Simulation summary

kesterite copper zinc germanium sulfide, on the r2SCAN structure
functional: DD-RSH-CAM with spin-orbit coupling
calculated minimum direct energy gap: 2.42 eV
experiment: band gap 2.11 eV (10 K, optical transmission)

monoclinic K₃GdF₆ (P2₁/c)
functional: vdW-DF-cx
calculated minimum direct energy gap: 5.43 eV

cubic yttrium gallium garnet (Y₃Ga₅O₁₂) (Ia3̄d)
functional: HSEsol
calculated minimum direct energy gap: 5.44 eV
experiment: optical gap 5.5 eV (295 K, absorption onset)

orthorhombic PbFeO(BO₃) (Pnma)
functional: r²SCAN0
calculated minimum direct energy gap: 4.81 eV

monoclinic sodium trititanate (Na₂Ti₃O₇) (P2₁/m)
functional: PBE0
calculated minimum direct energy gap: 5.67 eV
experiment: optical gap 3.7 eV (pristine, undoped, UV-vis diffuse reflectance)

demicheleite-(Cl) (bismuth sulfochloride)
functional: HSEsol
calculated minimum direct energy gap: 2.68 eV
experiment: band gap 1.89 eV (SbSI type)

cubic tricobalt tetrasulfide (Co₃S₄) (Fd3̄m)
functional: B3LYP
calculated minimum direct energy gap: 2.54 eV

orthorhombic aluminium oxychloride (AlOCl) (Pmmn)
functional: rVV10
calculated minimum direct energy gap: 5.59 eV

Ce6Si4S17 (P-1)
functional: revPBE+D3
calculated minimum direct energy gap: 0.13 eV
experiment: band gap 2.56 eV (triclinic)

rocksalt vanadium monoxide (Fm3̄m), on the r2SCAN+U structure
functional: LC-ωPBE
calculated minimum direct energy gap: 9.44 eV

tetragonal manganese germanium diarsenide (MnGeAs₂) (I4̄2d)
functional: HSEsol
calculated minimum direct energy gap: 1.98 eV

CsTmCdTe3 (Cmcm)
functional: r²SCANh
remark: 4f levels left out
calculated minimum direct energy gap: 2.45 eV
experiment: band gap 2.01 eV (orthorhombic)